Computed values

Measurements on Bi2O3 (P-421c) find a volume of 16.91 Å³/atom (diffraction). r2SCAN predicts that tetragonal β-Bi2O3 has a volume per atom of 17.4 Å³ per atom.

Measurements on KSbSe2 (P-1) find a volume of 30.48 Å³/atom (diffraction). r²SCAN+rVV10 predicts that KSbSe2 (C2/c) has a volume per atom of 32.1 Å³ per atom.

PBE predicts that TiSiO4 (P6422) has a volume per atom of 17.1 Å³ per atom.

r²SCAN+rVV10 gives NiPSe3 (C2/m) a volume per atom of 21.5 Å³ per atom.

r2SCAN predicts that LiBC2N4 (Pc) has a volume per atom of 6.1 Å³ per atom.

r2SCAN predicts that Ba3Cr3N8 (P3m1) has a volume per atom of 14.9 Å³ per atom.

When Li6VCl8 (Fm-3m) is measured, the volume is 18.18 Å³/atom (diffraction). r²SCAN+U gives Li6VCl8 (Fm-3m) a volume per atom of 18.0 Å³ per atom.

r2SCAN predicts that Ba2Pt9Ag2Hg6 (R-3m) (no spin) has a volume per atom of 20.0 Å³ per atom.